Calculated properties

compound; space group; experimental value; theory; result
Hf3N4; R-3m; Hf3N4 (I-43d): band gap = 1.8 eV (at an unstated temperature, by x-ray absorption and emission); mTASK; calculated smallest direct gap 2.413 eV
Ba1 In2 La1; P4/mmm; -; PET-OMAD-S (machine-learned potential); volume per atom 32.9 Å3/atom
Ba3 Ga4 Si4 Sr1; P-6m2; -; DFT (r2SCAN); lowest zone-centre optic mode frequency (negative when imaginary) -45.30 cm⁻¹
NiAu4Ag; P4/mmm; -; DFT (r2SCAN); "a-axis lattice constant 2.904 Å; unit cell dimension c 11.58 Å; calculated density 16.23 g/cm^3; ⟨dNN⟩ 2.768 Å"